Simulation summary

SevenNet-l3i5 (machine-learned potential) predicts that Ce₂TiAlO₆ (P4/mmm, no. 123) has a formation energy of -3.1 eV/atom.

r2SCAN predicts that ordered Sc₀.₈In₀.₂N (Immm, no. 71) (-1.5% (001) biaxial strain) has a calculated band gap of 0.9 eV.

LDA gives Al₅BN₃P₃ (Cm, no. 8) (at 6 GPa) a calculated band gap of 0.0 eV.

HSE06@PBE predicts that a 2D slab of SnSb₂Se₂Te₂ (uniaxial strain εxx = +1.6%, x ∥ shortest lattice vector) has a calculated band gap of 0.5 eV.

PBE gives Nd₃Fe₂Ga₂ (Pnma, no. 62) a lattice constant a of 17.01 Å, a lattice constant b of 4.073 Å and a lattice constant c of 8.919 Å.

CHGNet 0.3.0 (machine-learned potential) predicts that spinel Ni₂GeO₄ (+1.5% (001) biaxial strain) has an energy relative to the unstrained cell of 2.319 meV/atom and a mean in-plane stress, positive in tension of 2.550 GPa.

PBE predicts that LiF₂H (R3̄m, no. 166) (-1% (0001) biaxial strain) has a calculated smallest direct gap of 8.329 eV.

MACE-MPA-0 (machine-learned potential) predicts that CaMg₄La (F4̄3m, no. 216) has a volume of 29 Å³/atom.

PBEsol gives WVS₂Se₂ (P6̄m2, no. 187) (remark: doubtful: it includes the strain energy of another functional's geometry) a formation energy of -0.8 eV/atom.

r2SCAN gives Ag₂Cu₃AuSn₂ (Pm, no. 6) (+1% (001) biaxial strain) a calculated band gap of 0.0 eV.

PBEsol gives SnGeSiN₄ (Pm, no. 6) a volume of 13 Å³/atom.

PBE+D4 gives HgPI (R3m, no. 160) a calculated band gap of 0.0 eV.

r2SCAN predicts that TaTiNb₂Cu₄ (P4mm, no. 99) (at 16 GPa) has a volume of 14 Å³/atom.

PET-MAD-S 1.6 (machine-learned potential) gives LaAuGa₃ (I4̄m2, no. 119) a lowest optical phonon at the zone centre (negative if imaginary) of 26.21 cm⁻¹.

LDA predicts that ZrTaF₆ (Fm3̄m, no. 225) has a formation energy of -3.2 eV/atom.

PBEsol gives ordered AlP₀.₅As₀.₅ (R3m, no. 160) (-0.5% [11̄00] uniaxial strain) a volume of 22 Å³/atom.

PBEsol gives LaHg2 (P6/mmm) (on the lattice of LaGa2) a density of states within about 0.2 eV of the Fermi level of 1.188 states/eV per atom and a mean Fermi velocity of 3.644 10⁵ m/s.

PBE predicts that ordered CrW₀.₅Mo₀.₅N₂ (P3m1, no. 156) ((0001)-plane biaxial strain: -3%, cell clamped out of plane) has a mean distance to the nearest neighbour of 2.052 Å, a shortest distance from W to its first shell of neighbours of 2.096 Å and a longest distance from W to its first shell of neighbours of 2.098 Å.

rVV10 predicts that CaSn₂ZnO₄ (P4mm, no. 99) has a hole mass (harmonic mean over directions) of 1.068 m_e.

r2SCAN predicts that CdHgSTe (Pmm2) has a longest distance from Cd to its first shell of neighbours of 2.811 Å.

PET-OMat-S (machine-learned potential) gives a 2D slab of WVS₂Te₂ (biaxial strain ε∥ = +3%) an energy relative to the unstrained cell of 21.59 meV/atom and a mean in-plane stress, positive in tension of 3.286 N/m.

GFN1-xTB (tight binding) gives SnSi2Ge3 (P3m1) (+2% biaxial strain in the (0001) plane) an energy relative to the unstrained cell of 7.604 meV/atom and a mean in-plane stress, positive in tension of 2.416 GPa.

r²SCAN+D3(BJ) predicts that Sn7Si (Cm) (-1.5% biaxial strain in the (001) plane) has a calculated band gap of 0.0 eV.

LDA gives LaBiAl₂O₆ (P4/mmm, no. 123) (same cell size and shape as LaYAl₂O₆) a calculated band gap of 2.7 eV.

MACE-MPA-0 (machine-learned potential) predicts that CoInCu (P3m1, no. 156) has a volume of 15 Å³/atom.

r2SCAN gives ordered ScIn₀.₅Al₀.₅O₃ (P6̄m2, no. 187) a lattice constant a of 3.387 Å, a lattice constant c of 11.77 Å, a density of 4.654 g/cm³ and a mean distance to the nearest neighbour of 1.998 Å.

PET-MAD-S 1.6 (machine-learned potential) gives MoP (Fm3̄m, no. 225) a volume of 15 Å³/atom. Measurements on MoP (P-6m2) find a volume of 14.35 Å³/atom (diffraction).

PBEsol predicts that Ti₂W₃Cu (C2, no. 5) (at 6 GPa) has a density of states within about 0.2 eV of the Fermi level of 1.023 states/eV per atom.

PET-MAD-S 1.6 (machine-learned potential) gives WMo₂N₃ (Cmc2₁, no. 36) (at 7.5 GPa) a volume of 10 Å³/atom.

GW (G0W0 from PBE) predicts that 3R-MoS₂ (R3m, no. 160) (uniaxial ε_[112̄0] = +2.4%, ε⊥ = 0) has a calculated band gap of 1.1 eV.

PBE+D3(BJ) gives HfTeSe (P3̄m1, no. 164) a volume of 26 Å³/atom.

LDA predicts that epsilon-GaTe (remark: doubtful: the gap is so narrow that the bands may be crossed or inverted) has a calculated smallest direct gap of 0.268 eV. When GaTe (P63/mmc) is measured, the smallest direct gap is 1.45 eV (film, optical transmission).